{"compound": "rock-salt KBr", "space_group": "No. 225", "method": "HSE06@PBE", "theoretical smallest direct gap [eV]": 5.522, "experiment": "band gap = 7.5 eV"}
{"compound": "trigonal AlBN2", "space_group": "No. 164", "method": "HSE06", "theoretical smallest direct gap [eV]": 3.452}
{"compound": "rhombohedral Li2TaSbO6", "space_group": "No. 148", "method": "r2SCAN", "theoretical smallest direct gap [eV]": 4.057}
{"compound": "cubic Na3As", "space_group": "No. 225", "method": "GW (G0W0 from PBE)", "theoretical smallest direct gap [eV]": 0.864}
{"compound": "tetragonal ordered Hf0.25Zr0.75O2", "space_group": "No. 111", "method": "r2SCAN", "theoretical smallest direct gap [eV]": 4.778}
{"compound": "Ga3P2As", "space_group": "P3m1", "system": "+1.6% biaxial strain in the (0001) plane, other dimensions held", "method": "GW (G0W0 from PBE)", "theoretical smallest direct gap [eV]": 1.559}
{"compound": "t-ZrO2", "system": "+1.2% (001) biaxial strain", "method": "GW (G0W0 from PBE)", "theoretical smallest direct gap [eV]": 5.385, "experiment": "ZrO2 (tetragonal, P42/nmc): smallest direct gap = 5.87 eV (film, nanostructure, 5 nm layers in Al2O3 nanolaminate, Al2O3 absorption subtracted, optical transmission and reflection)"}
{"compound": "hexagonal ordered AlSe0.5S0.5", "space_group": "No. 187", "system": "(0001) biaxial strain, ε∥ = -2.25%, ε⊥ = 0", "method": "PBE+D3(BJ)", "theoretical smallest direct gap [eV]": 2.350}
{"compound": "rhombohedral GaYO3", "space_group": "No. 167", "system": "lattice parameters set to GaInO3 values", "method": "HSE06@PBE", "theoretical smallest direct gap [eV]": 5.722}
{"compound": "monoclinic ordered CdS0.25Se0.75", "space_group": "No. 8", "method": "PBEsol", "theoretical smallest direct gap [eV]": 0.614}
{"compound": "tetragonal Li2PbNb2O7", "space_group": "No. 139", "method": "HSE06@PBE", "theoretical smallest direct gap [eV]": 4.177}
{"compound": "cubic CdS", "space_group": "No. 225", "system": "lattice parameters set to CdSe values", "method": "HSE06", "theoretical smallest direct gap [eV]": 2.108, "experiment": "unstrained CdS (P63mc): band gap = 2.58 eV (at 1.3 K)"}